Computed values

With PBEsol, we obtain for Au₅Ir₄ (I4/mmm, #139) a ΔE_f of 0.32 eV per atom.

With HSE06, we obtain for Mg₂Se₂TeZn (I4̄m2, #119) a computed direct band gap of 2.598 eV.

Calculations on As₄CdGa₄Se (R3m, #160) with PET-OMAD-S (machine-learned potential) yield a cell volume per atom of 23.7 Å³/atom.

Calculations on Co₃FeMnNi₃ (Cccm, #66) with r2SCAN yield a longest Fe bond length in the first coordination shell of 2.517 Å.

With r2SCAN, we obtain for B2 TaRu (Pm-3m) a unit-cell parameter a of 3.159 Å, a mass density of 14.86 g/cc and an average nearest-neighbor distance of 2.736 Å. As measured, it has a = 3.187 Å (diffraction). As measured, TaRu (L1_0, P4/mmm) has a density of 14.83 g/cm³.

With PBEsol, we obtain for cubic LaCoO3 (Pm-3m) a DOS within ~0.2 eV of E_F of 0.847 states/eV per atom and a near-E_F spin polarization of -80.56 %.

With HSE06, we obtain for TaNbPdS6 (Cm) (remark: doubtful: it includes the strain energy of another functional's geometry) a ΔE_f of -0.96 eV per atom.

With HSE06, we obtain for copper niobium selenide (I4̄2m, #121) a computed direct band gap of 1.249 eV. Experiment gives Cu3NbSe4 (P-43m) a smallest direct gap of 2.45 eV (powder, optical absorption).

With SCAN, we obtain for AgAl3 (P63/mmc) a DOS within ~0.2 eV of E_F of 0.427 states/eV per atom.

Calculations on CS2 (Cmce) (at 0.5 GPa) with HSE06+D3 yield a b of 5.436 Å, a mass density of 1.580 g/cc, an average nearest-neighbor distance of 1.542 Å, a minimum first-shell distance around C of 1.542 Å, a longest C bond length in the first coordination shell of 1.542 Å and a volume change of -9.607 %. Measurements on CS2 (Cmce) find a = 6.344, b = 5.524, c = 8.997 Å (single crystal, 143 K, single-crystal X-ray diffraction, on the paper's own axes). Measurements on CS2 (Cmce) at ambient pressure find a density of 1.554 g/cm³.

With HSE06, we obtain for Sc₈SeTe₃ (Amm2, #38) (remark: doubtful: it includes the strain energy of another functional's geometry) a ΔE_f of -0.88 eV per atom.

Calculations on BaSn2 (P6/mmm) with PBEsol (remark: doubtful) yield a ⟨v_F⟩ of 5.877 10⁵ m/s.